First-principles data

Calculations on TiCuZn [P-62m] with r²SCAN yield a Re(ε) at 633 nm of -4.2 and an imaginary permittivity ε″ at 633 nm of 24. Calculations on CaNi4Ge6 [I-42m] with r²SCAN yield a density of states at the Fermi energy of 0.43 per eV per atom. With r²SCAN, we obtain for Y4RuGa12 [Im-3m] a V/N of 18.5 Å3/atom. With r²SCAN+U, we obtain for Co(VO)2(PO4)2·4H2O [P-1] a hole effective mass m_h* at 6° to the [1−10] axis of 24 m_e and a hole effective mass m_h* at 7° to the [110] axis of 35 m_e. Calculations on La10S19 [P4_2/n] with r²SCAN yield a m_h (∥ ab) of 1.4 m_e. Calculations on Y6SiTe3Se2 [C2/m] with r²SCAN+rVV10 yield a bulk elastic modulus of 72 GPa. With r²SCAN, we obtain for HgCd2NpO6 [R3] an absolute local spin moment on Np including SOC of 0.98 Bohr magnetons. With r²SCAN, we obtain for CaPdSn [P-62m] a closest Pd–Sn contact distance of 2.82 Å and a closest Ca–Pd contact distance of 3.03 Å. Calculations on K4Pd(PO4)2 [C2/m] with r²SCAN yield a hole effective mass perpendicular to the ab plane of 15 m_e and a hole effective mass along a of 47 m_e. With r²SCAN, we obtain for Ti4AlBi2 [I4/mcm] an abs(C_Q) for Al of 2.82 MHz, a highest NQR transition frequency for Al of 0.846 MHz, a principal component of the electric field gradient at the bismuth site of -9.46 ×10²¹ V/m², an electric field gradient asymmetry η at the bismuth nucleus of 0.93, an abs(C_Q) for Bi of 96.5 MHz and a highest NQR transition frequency for Bi of 14.9 MHz. Calculations on K2SiSe3 [C2/m] with r²SCAN+rVV10 shifted to the HSE06 gap yield a real part of the refractive index for E ∥ b at 589 nm of 2.05, an index of refraction for 589 nm light polarized perpendicular to the bc-plane of 2.16 and a refractive index n in the crystallographic c direction at λ = 589 nm of 2.17. With r²SCAN+rVV10, we obtain for Ba2PdAu3Bi4 [P-4m2] a V/N of 28.0 Å3/atom. Calculations on Zr2PtN [Cmcm] with r²SCAN yield an average Bader volume per Zr atom of 13.3 Å^3, an average Bader volume per Pt atom of 23.0 Å^3 and an average Bader volume per N atom of 12.3 Å^3. With r²SCAN, we obtain for Ba6Au3In [P2_1/m] a Ba 5d partial density of states at the Fermi level per eV per Ba atom of 0.73, an Au 5d partial density of states at the Fermi level per eV per Au atom of 0.022, an In 5s partial density of states at the Fermi level per eV per In atom of 0.027 and an In 5p partial density of states at the Fermi level per eV per In atom of 1.27. With r²SCAN, we obtain for La2FePt3Si4 [P-4m2] a V/N of 18.1 Å3/atom. Calculations on Pd14InTe [P4/mmm] with r²SCAN yield a Re(ε) at 633 nm of -11 and an imaginary permittivity ε″ at 633 nm of 19. With r²SCAN+U, we obtain for TlMnAlF6 [Imma] a principal component of the electric field gradient at the thallium site of -4.75 ×10²¹ V/m², an electric field gradient asymmetry η at the thallium nucleus of 0.33, a principal component of the electric field gradient at the manganese site of 3.20 ×10²¹ V/m², an electric field gradient asymmetry η at the manganese nucleus of 0.50, an abs(C_Q) for Mn of 25.5 MHz and a highest NQR transition frequency for Mn of 7.32 MHz. With HSE, we obtain for Rb2UO4 [I4/mmm] a computed electronic band gap of 3.80 eV. With r²SCAN, we obtain for ScRh2Ge [Cmcm] a Sc 3d partial density of states at the Fermi level per eV per Sc atom of 0.37, a Rh 4d partial density of states at the Fermi level per eV per Rh atom of 0.45, a Ge 4s partial density of states at the Fermi level per eV per Ge atom of 0.034 and a Ge 4p partial density of states at the Fermi level per eV per Ge atom of 0.25. Calculations on MoPt2Ge2Si [Pmc2_1] with r²SCAN yield a density of states at the Fermi energy of 0.20 per eV per atom. Calculations on NaNi3(CO3)4 [R32] with r²SCAN+U yield a V/N of 9.8 Å3/atom. With r²SCAN, we obtain for Li2NpMoO6 [R3] an electron mass m* in the basal (ab) plane of 4.1 m_e and an electron effective mass along the c axis of 2.1 m_e. With r²SCAN, we obtain for TaV2InC2 [P6_3/mmc] a bulk elastic modulus of 181 GPa. Calculations on strontium sulfate [I4_1/a] with r²SCAN yield a bulk elastic modulus of 82 GPa. As measured, SrSO4 (Pnma) has a bulk modulus of 63 GPa (100 K). With HSE, we obtain for CeYAl2O6 [Imm2] a computed electronic band gap of 3.50 eV. With r²SCAN, we obtain for Er2Cu(SO4)2(TeO3)2 [P-1] a bulk elastic modulus of 62 GPa. Calculations on Sc5MgZr4 [P4/mmm] with r²SCAN yield a density of states at the Fermi energy of 1.06 per eV per atom. With r²SCAN, we obtain for Sc2Cu2Zn [Immm] an ε″ (interband, 3 eV) of 6.9 and an ε″ (interband, 5 eV) of 9.0. With r²SCAN, we obtain for La6Ni2Pd [Immm] an average Bader volume per La atom of 28.5 Å^3, an average Bader volume per Ni atom of 22.8 Å^3 and an average Bader volume per Pd atom of 35.6 Å^3. With r²SCAN+U, we obtain for Rb2UPuO6 [Fm-3m] a spin splitting between the valence band edges of 0.80 eV and a width of the fully spin-polarized energy window above the CBM of 0.22 eV. Calculations on Pd2SnTe3 [P-3m1] with r²SCAN+rVV10 yield a modulus of elasticity in shear of 24.3 GPa, a Young's modulus E of 64.3 GPa, a Poisson's ratio σ of 0.33, a ρ of 8.15 g/cm3, a bulk modulus of elasticity of 60.6 GPa and a universal anisotropy index A^U of 2.1. Calculations on Mn2NiGe [F-43m] with r²SCAN yield a Mn 3d orbital occupancy per atom of 5.7, a normalized first moment of the occupied Mn 3d projected density of states about E_F of -3.28 eV, a Ni 3d orbital occupancy per atom of 8.9, a normalized first moment of the occupied Ni 3d projected density of states about E_F of -2.11 eV, a Ge 4s orbital occupancy per atom of 1.5 and a normalized first moment of the occupied Ge 4s projected density of states about E_F of -9.99 eV.